compound  space group  case  method  remark  theoretical electronic band gap [eV]  measured
MgO2Zn  P4/mmm  -  HSE03  -  3.17  Mg0.5Zn0.5O (alloy): band gap 4.5 eV (film)
Al3As6Ga2In  Cm  -  HSE06@PBE  -  1.60  -
ZnCdHfSnO6  R3  -  HSE03  -  3.71  -
FRb  -  (001)-oriented film, roughly 11 Å in thickness, outermost Rb sites occupied by Ag  HSE  -  3.73  -
Bh CoPt  -  -  r²SCAN  -  0.00  CoPt (phase not stated): band gap 0 eV (metallic, no gap)
Al2SSe3Tl2  P3m1  -  r²SCAN+D3(BJ)  -  0.93  -
As3CdHg3Rb  Pmm2  -  LAK  -  0.00  -
BInP2  R3m  (11-20)-oriented surface, 3.7 Å thick film  GGA-PBE  -  1.17  -
AsIn3P2  P3m1  -  HSE06+D3(BJ)  -  0.74  -
orthorhombic GaLiS2  -  (010)-oriented surface, 7.9 Å thick film  PBE0@PBE  -  4.79  bulk GaLiS2 (Pna21): band gap 3.93 eV (300 K, optical absorption)
C2NbTa  P4/mmm  -  GGA-PBE  -  0.00  -
MnNi  R-3m  (10-10)-oriented surface, 7.7 Å thick film  GGA-PBEsol  doubtful  0.00  bulk MnNi (L1_0, P4/mmm): band gap 0 eV (a metal, no gap)
wurtzite GaN  P63mc  (10-10) surface, 11.0 Å film  PBE+D4  -  1.63  bulk GaN (P63mc): band gap 3.42 eV (direct)
GaInS2  P63mc  -  HSE06@PBE  -  1.78  -
ClFeO  Pmmn  ultrathin sheet, 2-layer  optB88-vdW  not the ground state  0.00  bulk ClFeO (Pmmn): band gap 1.9 eV
GeNi2  Pnma  (100)-oriented surface, 10.3 Å thick film  GGA-PBE  -  0.00  -
w-BN  P63mc  (11-20) surface, 5.1 Å film  GLLB-SC  -  6.77  bulk BN (hexagonal, P63/mmc): band gap 6.0 eV
LaO3Y  C2/m  (001)-oriented surface, 11.4 Å thick film  r²SCAN  -  3.99  -
Ga2NP  P3m1  (11-20)-oriented surface, 7.0 Å thick film  GGA-PBEsol  -  1.09  -
cubic spinel In2O4Zn  -  -  HSE06@PBE  -  2.64  -
Hf3O8Zr  P-42m  -  GW (G0W0@PBE)  -  6.06  -
rutile O2Sn  P42/mnm  -  HSE06@PBE  -  2.70  band gap 3.6 eV (tetragonal)
α-SeSn  -  ultrathin sheet, 4-layer  HSE06@PBE  doubtful: the step to a band edge, which was taken from another method's bands, may not hold here  1.17  SeSn (alpha phase monolayer, staggered black-phosphorus type, Pnma): band gap 2.12 eV (monolayer, film, 4.2 K, scanning tunneling spectroscopy)
KNbO3  P4mm  -  GGA-PBE  -  1.42  -
MgZnSi2O6  Cm  -  HSE06@PBE  -  5.61  -
InN4ScY2  R-3m  (11-20)-oriented surface, 6.7 Å thick film  GGA-PBEsol  -  1.06  -
AlInPSb  Pm  -  GGA-PBE  doubtful: the gap is so narrow that the bands may be crossed or inverted  0.09  -
MoNbS4  C2/m  ultrathin sheet, 1 monolayer  PBE+D3(BJ)  -  0.00  -
BiGe2SbSe5  Cm  -  LDA  doubtful: the gap is so narrow that the bands may be crossed or inverted  0.06  -
WZ InP  -  (11-20)-oriented surface, 8.4 Å thick film  HSE06@PBE  -  2.04  InP (P63mc): band gap 1.42 eV (nanostructure, 300 K, photoluminescence)
AsGa2N  Pmc21  -  GGA-PBEsol  -  0.00  -
wurtzite MgO  P63mc  -  HSE06@PBE  -  5.07  MgO (phase not stated): band gap 7.8 eV (bulk value, approximate)